Computed values

AM05 gives Au2Cu (space group P-3m1) (+0.75% biaxial strain parallel to (0001)) a density of states within about 0.2 eV of the Fermi level of 0.284 states/eV per atom, a mean Fermi velocity of 11.33 10⁵ m/s, an energy relative to the unstrained cell of 1.257 meV/atom and a mean in-plane stress, positive in tension of 1.651 GPa.
HSE06@PBE gives CsSnI2Br (space group Imma) (C2/m ordered phase) a computed band gap of 0.47 eV. In experiments on CsSnI2Br (phase not stated), the optical gap is 1.37 eV (Tauc plot).
DFT-PBE gives KMnSe2 (space group R3m) (remark: not the ground state) a computed band gap of 0.00 eV.
DFT-PBEsol predicts that KLiTa2Se6 (space group R3) has a volume of 23.6 Å³ per atom.
CHGNet 0.3.0 (machine-learned potential) gives Ba4AlFeNb2O12 (space group Amm2) (+3% uniaxial strain along [010]) (remark: doubtful) an energy relative to the unstrained cell of 6.311 meV/atom and a uniaxial stress, positive in tension of 5.079 GPa.
SevenNet-l3i5 (machine-learned potential) predicts that Hf2Ta3C5 (space group R-3m) has a volume of 11.7 Å³ per atom.
DFT (LDA) predicts that a 2D sheet of vanadium disulfide has a density of states within about 0.2 eV of the Fermi level of 0.950 states/eV per atom and a largest spin moment on one atom of 0.008 μB.
DFT-PBEsol predicts that Ga2ScInO6 (space group R3) has a lattice constant a of 5.186 Å, a lattice constant c of 14.02 Å, a density of 6.030 g/cm³, a mean distance to the nearest neighbour of 1.976 Å, a shortest distance from Ga to its first shell of neighbours of 1.947 Å and a longest distance from Ga to its first shell of neighbours of 2.070 Å.
PBEsol+D3 predicts that ordered In0.75Ga0.25S (space group P3m1) (constrained to the In3GaSe4 lattice) has a hole mass (harmonic mean over directions) of 0.439 m_e.
DFT-PBE gives Ni4MnAl3 (space group Im-3m) a volume of 12.1 Å³ per atom.
DFT (LDA) predicts that AlPO4 (space group I-4) (-0.75% biaxial strain in the (001) plane) (remark: doubtful) has a hole mass (harmonic mean over directions) of 7.909 m_e.
DFT-r2SCAN predicts that ordered Mg0.75Cd0.25O (space group Pm-3m) has a bulk modulus of 161 GPa.
DFT (LDA) predicts that Hf3Nb2 (space group P3m1) (remark: doubtful: it includes the strain energy of another functional's geometry) has an energy of formation of 0.21 eV per atom.
MACE-MPA-0 (machine-learned potential) gives Ag3Zn3Sn2 (space group Pm) a shear modulus (Hill average) of 10.64 GPa, a Young's modulus (Hill average) of 29.88 GPa, a Poisson's ratio (Hill average) of 0.404, a longitudinal speed of sound in a polycrystal of 2.871 km/s, a transverse speed of sound in a polycrystal of 1.153 km/s and an elastic Debye temperature of 144.1 K.
DFT-r2SCAN gives ordered Cd0.5Zn0.5S (space group P3m1) (-1.2% biaxial strain parallel to (10-10)) a volume of 22.1 Å³ per atom.
GW (G0W0@PBE) predicts that ordered Si0.875Ge0.125 (space group P-43m) (+2.4% biaxial strain parallel to (001)) has a computed smallest direct gap of 0.652 eV.
DFT-PBEsol gives cubic silver oxide (-1% biaxial strain parallel to (001)) an energy relative to the unstrained cell of 0.026 meV/atom and a mean in-plane stress, positive in tension of -0.042 GPa.
DFT-r2SCAN gives Sr2H3I (space group P-3m1) (+1% [1-100] uniaxial strain) (remark: doubtful) a mean electron mass of 0.56 electron masses.
GFN1-xTB (tight binding) gives 2H graphite (carbon) (+3% biaxial strain parallel to (0001)) an energy relative to the unstrained cell of 66.01 meV/atom and a mean in-plane stress, positive in tension of 38.65 GPa.
DFT-PBEsol predicts that TlAlPAs (space group Pmm2) has a volume of 24.8 Å³ per atom.
PET-OMAD-S+D3(BJ) (machine-learned potential) predicts that SbScSe2Te (space group R3m) has a bulk modulus of 52 GPa.
DFT (LDA) gives Y2ScInN4 (space group R-3m) an energy of formation of -1.56 eV per atom.
DFT-r2SCAN predicts that NaLaZr2O6 (space group Amm2) has an energy of formation of -3.43 eV per atom.
rev-vdW-DF2 predicts that HfO2 (space group P42/nmc) has a volume of 10.9 Å³ per atom. Experiment gives HfO2 (P21/c) a volume of 11.53 Å³/atom (diffraction).